Within DFT (r2SCAN), a sheet of SSeSn is found to have a calculated band gap of 1.34 eV.

A sheet of Hf$_2$SSe$_3$Te$_4$Zr$_2$ was studied in DFT-PBE, where its work function equals 5.03 eV.

Within DFT (LDA), BO$_2$PS$_2$ (C2) is found to have a transverse speed of sound in a polycrystal of 4.226 km/s and an elastic Debye temperature of 570.3 K.

Within DFT-PBEsol, the (11$\bar{2}$0) surface of PbSb2O6-type CaO$_6$Sb$_2$ (7.9 Å thick) is found to have an ionization potential of 7.17 eV.

Within GFN1-xTB (tight binding), Pb4SeSTe2 (P2/m) is found to have a volume of 27.2 Å³/atom.

Carbon incorporated on the nitrogen sublattice (C$_\text{N}$) (site 4 of 4) in HfN$_3$Ti$_2$ (P2/m) (1 out of 12) was studied in DFT-PBE, where its density of states within about 0.4 eV of the Fermi level equals 0.397 states/eV per atom.

Tantalum incorporated on the lutetium sublattice (Ta$_\text{Lu}$) in C14 Laves phase LuOs$_2$ (dopant: Ta, 8.33%) was studied in DFT-PBEsol, where its lattice constant a equals 5.205 Å, its lattice constant c equals 8.647 Å, its mean distance from the doped site to its 16 nearest neighbours equals 3.072 Å and its change in volume per atom equals -0.711 %.

The (010) surface of AlGaN$_4$Y$_2$ (Cm) (8.7 Å thick) was studied in DFT (r2SCAN) (remark: doubtful: it includes the strain energy of another functional's geometry), where its surface energy equals 0.78 J/m2.

Within HSEsol, a (11-20) film of Sb (~11 Å thick, outermost Sb replaced by As) (remark: doubtful: the k-points may have missed a band edge, or a crossing of bands) is found to have an ionization potential of 5.15 eV.

Bi$_2$NiS$_6$Ti (R3) was studied in DFT-PBEsol (remark: not the ground state), where its largest spin moment on one atom equals 1.096 μB.

Within DFT-PBEsol, La2AlPt3 (R-3m) is found to have a density of 12.65 g/cm³, a mean distance to the nearest neighbour of 2.801 Å, a lattice constant a of 5.655 Å, a lattice constant c of 12.66 Å, a mean distance from Al to its 6 nearest neighbours of 2.667 Å and a mean distance from Pt to its 6 nearest neighbours of 2.774 Å.

Within DFT-PBEsol, the neutral niobium vacancy (V$_\text{Nb}$) in CNNbTi (R3m) (28-atom supercell, referenced to the pure elements) is found to have a formation energy of 3.76 eV.

The (110) surface of CoCrIrPb (F$\bar{4}$3m) (6.7 Å thick) was studied in DFT-PBE (remark: doubtful), where its mean distance to the nearest neighbour equals 2.532 Å, its distance between the film's outermost nuclei equals 5.603 Å and its shortest distance between two atoms equals 2.341 Å.

A sheet of Ga$_2$NiS$_4$ (P$\bar{3}$m1) (thickness 1 layer) was studied in DFT (r2SCAN) (remark: not the ground state), where its largest spin moment on one atom equals 1.386 μB.

The neutral carbon vacancy (V$_\text{C}$) (next to 4 Si) in C$_2$SiSn (P3m1) (32-atom supercell, referenced to the pure elements) was studied in DFT-PBE (remark: doubtful: it includes the strain energy of another functional's geometry), where its formation energy equals 2.88 eV.

Within DFT (LDA), the (001) surface of monoclinic Ga$_2$O$_3$ (16.8 Å thick) is found to have a mean distance to the nearest neighbour of 1.833 Å, a distance between the film's outermost nuclei of 15.84 Å and a shortest distance between two atoms of 1.775 Å.

MgO$_2$Zn (Cm) was studied in DFT-PBE, where its lattice constant a equals 11.87 Å, its lattice constant b equals 3.303 Å, its lattice constant c equals 5.677 Å and its β of the conventional cell equals 118.1 °.

Arsenic incorporated on the germanium sublattice (As$_\text{Ge}$) (next to 2 Ni, 3 Pd and 1 Pt) in Ge$_4$NiPd$_2$Pt (Pm) (dopant: As, 6.25%) was studied in vdW-DF, where its density of states within about 0.4 eV of the Fermi level equals 0.342 states/eV per atom.

The neutral selenium vacancy (V$_\text{Se}$) (site 1 of 5) in Se$_5$Te$_3$W$_4$ (Pm) (24-atom supercell, referenced to the pure elements) was studied in rev-vdW-DF2, where its formation energy equals 3.45 eV.

Within DFT (r2SCAN), the neutral silicon vacancy (V$_\text{Si}$) (site 4 of 4) in Mo$_3$Si$_8$W (C2/m) (36-atom host supercell) is found to have a density of states within about 0.4 eV of the Fermi level of 0.317 states/eV per atom.

InTe (I4/mcm) was studied in HSEsol, where its calculated band gap equals 0.00 eV. When InTe (I4/mcm) is measured, the band gap is 0.4 eV (tetragonal TlSe-type, 77 K, scanning tunnelling spectroscopy).

Within DFT-PBEsol, the (100) surface of CK (Immm) (9.3 Å thick) is found to have a calculated smallest direct gap of 3.084 eV.

Within DFT (r2SCAN), HfN$_4$Nb$_2$Ta (P3m1) is found to have a lattice constant a of 2.998 Å and a lattice constant c of 11.14 Å.

Within DFT (LDA), the (010) surface of SeSn$_3$Te$_2$ (C2/m) (19.7 Å thick) (remark: doubtful) is found to have a work function of 4.51 eV.

The (010) surface of Ge$_3$SnTe$_4$ (Cm) (6.3 Å thick) was studied in DFT-PBEsol, where its ionization potential equals 4.67 eV.

AlAs$_2$In$_7$P$_3$Sb$_3$ (Pm) was studied in vdW-DF-C09, where its calculated band gap equals 0.00 eV.

ThCr2Si2-type As$_2$LaPd$_2$ was studied in DFT (LDA), where its volume equals 18.5 Å³/atom.

Within DFT (LDA), the (11$\bar{2}$0) surface of AsCdHgI (R3m) (8.9 Å thick) is found to have a mean distance to the nearest neighbour of 2.605 Å, a distance between the film's outermost nuclei of 7.504 Å and a shortest distance between two atoms of 2.504 Å.

Within PET-OMAD-S (machine-learned potential), Mo$_7$N$_8$W (P2/m) is found to have a bulk modulus of 348 GPa.

C$_3$Mo$_3$NTi (P3m1) was studied in DFT-PBEsol, where its volume equals 10.2 Å³/atom.

The (100) surface of TiNiSi2 (Pmn21) (3.8 Å film) was studied in DFT (r2SCAN) (remark: doubtful: it includes the strain energy of another functional's geometry), where its surface energy equals 1.58 J/m2.

The (100) surface of rutile WO2 (P42/mnm) (5.0 Å film) was studied in DFT-PBEsol, where its work function equals 6.33 eV. As measured, WO2 (P21/c) has a work function of 4.95 eV.